- 1T-tin(IV) selenide (P-3m1, #164): r²SCAN+rVV10 ΔHf -0.4 eV atom⁻¹; vs measured: formation enthalpy = -125 kJ/mol (298 K)
- ZnInIO6 (P42nm, #102): r²SCAN+rVV10 ΔHf -1.1 eV atom⁻¹
- epsilon-iron monosilicide: DFT (r2SCAN) ΔHf -0.3 eV atom⁻¹; vs measured: formation enthalpy = -80.4 kJ/mol (cubic)
- calcium zirconium hexafluoride (CaZrF6) (P-31c, #163): r²SCAN+rVV10 ΔHf -4.1 eV atom⁻¹
- K3Cu3As2 (R-3m, #166): r²SCAN+rVV10 ΔHf -0.4 eV atom⁻¹
- LaZrPt (I4/mmm): DFT (PBE) ΔHf -0.7 eV atom⁻¹
- NaCaScBr6 (Fdd2, #43): r²SCAN+rVV10 ΔHf -2.0 eV atom⁻¹
- TaTe2I2 (P-1, #2): r²SCAN+rVV10 ΔHf -0.4 eV atom⁻¹
- Ta2As (P4/nmm, #129): DFT (r2SCAN) ΔHf -0.4 eV atom⁻¹
- ZrPt5Al2 (P4/mmm, #123): DFT (r2SCAN) ΔHf -1.1 eV atom⁻¹
- 1T-VCl2 (P-3m1): r²SCAN+rVV10 ΔHf -1.8 eV atom⁻¹; vs measured: formation enthalpy = -110 kcal/mol (CdI2 type, 298 K)
- Th3SbO5 (P4/nmm): r²SCAN+rVV10 ΔHf -3.6 eV atom⁻¹
- bismuth oxysulphide (Bi2O2S) (Pnnm, #58): DFT (r2SCAN) ΔHf -1.0 eV atom⁻¹
- NaCa2YO4 (I4/mmm, #139): DFT (r2SCAN) ΔHf -3.1 eV atom⁻¹
- Sc3MoIr2Si3 (Amm2): DFT (r2SCAN) ΔHf -1.0 eV atom⁻¹
- Nb3CuPb (P4/nmm): DFT (r2SCAN) ΔHf 0.1 eV atom⁻¹
- Mo3S6I2 (P-62m, #189): r²SCAN+D4 ΔHf -0.8 eV atom⁻¹
- Zr2Si2TeS (P4mm, #99): r²SCAN+rVV10 ΔHf -1.1 eV atom⁻¹
- WSiO5 (Cc): r²SCAN+rVV10 ΔHf -2.6 eV atom⁻¹
- ZrIrPt (Pnma, #62): DFT (r2SCAN) ΔHf -0.9 eV atom⁻¹
- PbBiReO7 (R-3, #148): r²SCAN+rVV10 ΔHf -1.4 eV atom⁻¹
- LuOs2AlC (Cmcm, #63): DFT (r2SCAN) ΔHf -0.4 eV atom⁻¹
- BaNiTeO6 (P312): r²SCAN+U ΔHf -1.6 eV atom⁻¹
- cubic disodium sulfide: DFT (r2SCAN) ΔHf -1.3 eV atom⁻¹; vs measured: formation enthalpy = -365 kJ/mol (298 K, thermochemical tables)